DFT results

Q: What does DFT-r2SCAN give for Y4Sb3 (I-43d)?
A: The formation enthalpy is -1.2 eV atom⁻¹.

Q: What does DFT (LDA) give for hexagonal lithium phosphide (P6_3/mmc)?
A: The 1/α at 30.4 nm (TDDFT) is 809.9 nm, the 1/α at 58.4 nm (TDDFT) is 57.9 nm, the TD-DFT reflectivity R at λ = 30.4 nm is 0.03 %, the TD-DFT reflectivity R at λ = 58.4 nm is 2.3 % and the 1/e absorption depth at 30.4 nm normalised to that at 58.4 nm is 14.0.

When CrSbS3 (Pnma) is measured, the band gap is 0.9 eV (resistivity against temperature).
Q: What does DFT-r2SCAN give for CrSbS3 (chromium antimony trisulfide) (Pnma)?
A: The computed E_g is 1.1 eV.

Q: What does r2SCAN+rVV10 give for TlGeSbTe3 (P3m1)?
A: The volumetric mass density is 6.98 g/cm3, the energy above the convex hull of competing phases is 19 meV/atom and the cohesive energy is 2.95 eV atom⁻¹.

Task: estimate the DFT-r2SCAN result for WMo2Te2O15 (R3c).
Answer: formation enthalpy -1.6 eV atom⁻¹

Q: What does r2SCAN+rVV10 give for KBa3SnSb (Pmc2_1)?
A: The net magnetic moment μ is 0.0 μ_B/atom.

Experimentally, SrPo (Fm-3m) has a density of 6.3 g/cm³ (halite type).
Task: estimate the r2SCAN+rVV10 result for SrPo (Fm-3m).
Answer: volumetric mass density 6.23 g/cm3, energy above the convex hull of competing phases -368 meV/atom and cohesive energy 3.96 eV atom⁻¹

Experimentally, TiS (P63/mmc) has a volume of 15.18 Å³/atom (diffraction).
Q: What does DFT-r2SCAN give for TiS (P63/mmc)?
A: The average volume per atom is 15 Å^3/atom.

Q: What does DFT-r2SCAN give for Rb7CaLu6F27 (Immm)?
A: The volumetric mass density is 4.50 g/cm3, the energy above the convex hull of competing phases is 48 meV/atom and the cohesive energy is 5.27 eV atom⁻¹.

Measurements on TmH2 (Fm-3m) find a formation enthalpy of -53.8 kcal/mol (from dissociation pressures).
Task: estimate the DFT-r2SCAN result for TmH2 (Fm-3m).
Answer: formation enthalpy -0.8 eV atom⁻¹

Task: estimate the DFT-r2SCAN result for ThMn2Al20 (Fd-3m) (remark: the magnetic order is undecided).
Answer: net magnetic moment μ 0.2 μ_B/atom

Q: What does DFT-PBE give for LaSn2 (Cmmm)?
A: The net magnetic moment μ is 0.0 μ_B/atom.

Q: What does TASK give for half-Heusler LiMgP?
A: The computed TASK band gap indirectness (E_dir − E_g) is 1.65 eV.

Q: What does DFT-HSE06 give for Cd2GeSe4 (I-42m)?
A: The computed E_g is 2.4 eV.

Q: What does DFT-r2SCAN give for K4BeP2 (R-3m)?
A: The ε_∞ (r2SCAN) is 3.98.

Q: What does PBE, from the optical spectrum give for SrPt2Si2 (I4/mmm) (wavelength: 800, thickness: 10)?
A: The Drude plasma frequency is 5.43 eV.

Q: What does DFT-r2SCAN give for TaRu3H (Pm-3m)?
A: The average volume per atom is 12 Å^3/atom.

Task: estimate the r2SCAN+D4 result for LiSc(CN2)2 (C2/m).
Answer: formation enthalpy -0.9 eV atom⁻¹

Q: What does r2SCAN+rVV10 give for Sn3Se2Br2 (P2_1/m)?
A: The average volume per atom is 30 Å^3/atom.

Q: What does DFT-r2SCAN give for Sr3Ga2Ge4O14 (strontium gallium germanate) (P321)?
A: The average volume per atom is 13 Å^3/atom.

Q: What does DFT-r2SCAN give for Cs3VO(CO3)(O2)2 (Cm)?
A: The volumetric mass density is 3.97 g/cm3, the energy above the convex hull of competing phases is 48 meV/atom and the cohesive energy is 4.66 eV atom⁻¹.

As measured, SrSn(BO3)2 (R-3) has a volume of 11.82 Å³/atom (diffraction).
Task: estimate the DFT-HSE06 result for dolomite-type SrSn(BO3)2 (R-3).
Answer: average volume per atom 12 Å^3/atom

Q: What does r2SCAN, of the electrons alone give for Rb2Zn3Te4 (C222)?
A: The linear birefringence is 0.249 and the refractive index is 2.426.

Q: What does DFT-PBEsol give for Li6TlPo (R-3m)?
A: The e-ph-limited resistivity at 300 K, minimised over current direction is 41.94 micro-ohm cm, the ρ_max/ρ_min over crystal directions is 2.45, the electron-phonon resistivity at 77 K in the Ziman approximation is 9.60 micro-ohm cm, the temperature coefficient of the phonon-limited resistivity at 300 K is 0.36 % per K, the Drude relaxation time at 300 K is 8.9 fs and the plasma frequency (PBEsol) is 3.25 eV.